PET-OMat-S (machine-learned potential) gives Zr2TaSi6 (space group C222) (remark: without LO-TO splitting) a highest phonon wavenumber at q = 0 (without LO–TO splitting) of 367 cm⁻¹.
HSE06 gives lanthanum vanadate (space group I4₁/a) a computed bandgap energy of 4.8 eV. When LaVO4 (P21/c) is measured, the optical gap is 3.4 eV (roughly, from a Tauc plot that assumes an indirect gap, at room temperature, by diffuse reflectance, on a polycrystal).
MACE-MPA-0 (machine-learned potential) gives Sn₄Si₃C (space group P3m1) (ε_biax = +2.25% in the (0001) plane, all other strains zero) an energy relative to the unstrained structure of 10.66 meV/atom and an average in-plane stress (tensile positive) of 2.925 GPa.
r²SCAN predicts that CaSc₂ZrO₆ (space group R3̄) has a static dielectric constant κ of 16.
r²SCAN gives Zr₂Cd (space group P6₃/mmc) (remark: doubtful) a lowest q = 0 optical phonon frequency ν_opt (minus sign if imaginary) of -85.06 cm⁻¹.
PBEsol gives Y2SiS (space group R-3m) a formation energy per atom of -1.5 eV per atom.
PET-OMAD-S (machine-learned potential) gives Ti₄AlSn (space group C2/m) a formation energy per atom of -0.3 eV per atom.
PBEsol gives Ga₄AlAs₅ (space group R3m) an average electron effective mass of 0.04 m₀.
PBEsol gives Al₄AsP₃ (space group P3m1) an average electron effective mass of 0.33 m₀.
MACE-MPA-0 (machine-learned potential) predicts that LiC₂O₂ (space group C2/m) has a formation energy per atom of -1.2 eV per atom.
r2SCAN+rVV10 predicts that MgAg₂Al₂ (space group C2/m) (at p = 3 GPa) has a volume per atom of 17 Å³ per atom.
PBEsol gives NbTaMo4 (space group Cmmm) (remark: without LO-TO splitting) a highest phonon wavenumber at q = 0 (without LO–TO splitting) of 271 cm⁻¹.
LDA predicts that Zr₂BTe (space group R3̄m) has a formation energy per atom of -0.8 eV per atom.
MACE-MPA-0 (machine-learned potential) predicts that Hf₂ZrGa₃ (space group Cmmm) (biaxially strained by +0.75% in the (001) plane) has a lowest q = 0 optical phonon frequency ν_opt (minus sign if imaginary) of 82.18 cm⁻¹.
optPBE-vdW predicts that Y₃RuNi₂ (space group P4/mmm) has a computed bandgap energy of 0.0 eV.
HSE03 predicts that LaAg4In (space group Cmmm) has a computed bandgap energy of 0.0 eV.
r2SCAN+rVV10 gives tin telluride (space group Pnma) (at p = 4 GPa) a volume per atom of 29 Å³ per atom. When SnTe (Fm-3m) at ambient pressure is measured, the volume is 31.55 Å³/atom (diffraction).
HSE06 gives Hf2Pt2Se7Te (space group P3m1) a computed smallest valence-to-conduction band gap at the same k-point of 1.244 eV.
rev-vdW-DF2 gives BaPd₂Au (space group R3̄m) (remark: doubtful: it includes the strain energy of another functional's geometry) a formation energy per atom of -0.5 eV per atom.
rSCAN predicts that Ba₂SiTe₄ (space group P2₁/m) (remark: doubtful: it includes the strain energy of another functional's geometry) has a formation energy per atom of -1.3 eV per atom.
LDA gives CdZnSeTe (space group Cc) a volume per atom of 27 Å³ per atom.
r²SCAN gives Al₄Sn (space group I4/m) a formation energy per atom of 0.2 eV per atom.
rev-vdW-DF2 predicts that MgTe (space group P-3m1) has a lowest q = 0 optical phonon frequency ν_opt (minus sign if imaginary) of 57.67 cm⁻¹, a directionally averaged lattice thermal conductivity κ_L at 300 K of 4.363 W/m-K, a phonon thermal conductivity κ_ph in the plane normal to c at 300 K of 6.026 W/m-K, a phonon thermal conductivity along the c-axis at 300 K of 1.036 W/m-K and an average κ_L at 300 K (isotopically pure) of 4.439 W/m-K.
HSE06 predicts that MoFe₃Si₂ (space group P4/mmm) (+1.6% strain along [001], no Poisson relaxation) has a computed bandgap energy of 0.0 eV.